Simulation summary

formula	symmetry	system	functional	result	experimental value
orthorhombic SnIn2Se2Te2	Imm2	-	GAM	density of states N(E) averaged over approximately E_F ± 0.2 eV 0.355 states/eV per atom	-
MoP	P-6m2	+1% biaxial strain in the (11-20) plane	MS1	mean atomic volume 14.5 Å³ per atom	unstrained MoP (P-6m2): volume 14.35 Å³/atom (diffraction)